According to rev-vdW-DF2, Ge₂SbScTe₅ in P3m1 has a lattice constant a of 4.215 Å, a cell length c of 17.05 Å, a density of 6.014 g/cc and a mean nearest-neighbor separation of 2.932 Å. At the DFT (PBE) level, GeHfO₈SiZr in I4̄ shows a lattice constant a of 4.831 Å, a cell length c of 10.61 Å, a density of 6.685 g/cc and a mean nearest-neighbor separation of 1.799 Å. At the DFT (PBE) level, GeSi2N4 in Imma (-0.8% biaxial strain in the (001) plane) shows a lattice constant a of 5.577 Å, a cell length b of 5.597 Å, a cell length c of 8.013 Å, a density of 4.908 g/cc, a mean nearest-neighbor separation of 1.832 Å and a shortest bond length from N to its first coordination sphere of 1.781 Å. Measurements on CCaFKO3 (P-6m2) find a = 5.097, c = 4.455 Å. At the DFT (PBE) level, CCaFKO₃ in P6̄m2 shows a lattice constant a of 5.153 Å, a cell length c of 4.496 Å, a density of 2.541 g/cc and a mean nearest-neighbor separation of 1.782 Å. According to PBE+D3(BJ), NbReSe₂Te₂ in P6̄m2 (at p = 3 GPa) has a lattice constant a of 3.429 Å, a cell length c of 12.57 Å, a density of 8.978 g/cc, a mean nearest-neighbor separation of 2.638 Å and a mean Re-site bond distance (CN = 6) of 2.523 Å. At the DFT (PBE) level, PdNi in R-3m shows a lattice constant a of 2.697 Å, a cell length c of 12.71 Å, a density of 10.28 g/cc, a mean nearest-neighbor separation of 2.629 Å, a shortest bond length from Pd to its first coordination sphere of 2.629 Å and a longest Pd–neighbour distance in the first coordination sphere of 2.697 Å. At the DFT (PBE) level, Ga₁₆Mn₆Os₇ in Fm3̄m shows a lattice constant a of 12.08 Å. At the DFT (PBE) level, HfSi2O6 in C222 (-0.8% biaxial strain in the (100) plane) shows a lattice constant a of 5.281 Å, a cell length b of 9.864 Å, a cell length c of 5.999 Å, a density of 3.515 g/cc, a mean nearest-neighbor separation of 1.671 Å and a shortest bond length from Hf to its first coordination sphere of 1.950 Å. According to DFT (PBE), Al₆As₅Sb in P3m1 (-0.5% (0001) biaxial strain) has a lattice constant a of 4.091 Å, a cell length c of 20.22 Å, a density of 3.730 g/cc, a mean nearest-neighbor separation of 2.494 Å, a shortest bond length from As to its first coordination sphere of 2.479 Å and a longest As–neighbour distance in the first coordination sphere of 2.497 Å. According to DFT (PBEsol), Ga5As3Sb2 in Cm has a lattice constant a of 13.70 Å, a cell length b of 4.139 Å, a cell length c of 10.11 Å, a density of 5.444 g/cc, a mean nearest-neighbor separation of 2.487 Å and an angle between the a and c axes of the conventional cell of 119.6 °. According to DFT (PBEsol), FeLa₂O₆Ti in P4/mmm (at p = 5 GPa) has a lattice constant a of 3.840 Å, a cell length c of 7.546 Å, a density of 7.127 g/cc and a mean nearest-neighbor separation of 2.040 Å. At the PBE+D3(BJ) level, In₄S₃Te₃ in Cm (-3% (100) biaxial strain) shows a lattice constant a of 19.67 Å, a cell length b of 3.913 Å, a cell length c of 6.808 Å, a density of 5.998 g/cc, a mean nearest-neighbor separation of 2.600 Å and a shortest bond length from S to its first coordination sphere of 2.442 Å.